Computed values

Compound & Symmetry & System & experimental value & Method & Remark & Mean atomic volume [Å^3/atom] \\
\hline
ScTiPd$_6$ & P4/mmm & (001) biaxial strain, ε = -1% & - & PET-OMat-S (machine-learned potential) & - & 15.4 \\
As$_2$OS$_2$ & C2/m & - & - & MACE-MPA-0+D3(BJ) (machine-learned potential) & - & 19.0 \\
SrNiAl$_2$ & Cmcm & - & - & DFT (PBEsol) & - & 20.2 \\
In$_2$Ga$_2$P$_3$As & Pm & - & - & DFT (PBEsol) & - & 23.4 \\
VSn & P213 & - & - & PET-OMat-S (machine-learned potential) & - & 18.1 \\
CSi$_5$ & R32 & - & - & DFT (PBEsol) & - & 16.1 \\
Zr$_3$Mo$_3$Ge$_2$Si & P-62m & - & - & hybrid DFT (HSE06) & - & 17.0 \\
CoAgCu$_5$ & R3m & - & - & SevenNet-0 (machine-learned potential) & - & 12.7 \\
ScPd & Cmmm & - & ScPd (Pm-3m): volume 17.69 Å³/atom (diffraction) & DFT (PBEsol) & doubtful: it relaxed to a cell whose proportions differ from the given one's by over 8% & 17.5 \\
Na$_2$La$_2$SbCl$_5$ & I4/mmm & - & - & rev-vdW-DF2 & - & 33.8 \\
CaTi$_2$O$_5$ & P-1 & - & - & DFT (r2SCAN) & - & 12.4 \\
YCoFeGe2 & I-4m2 & - & - & OFR2 & - & 15.4 \\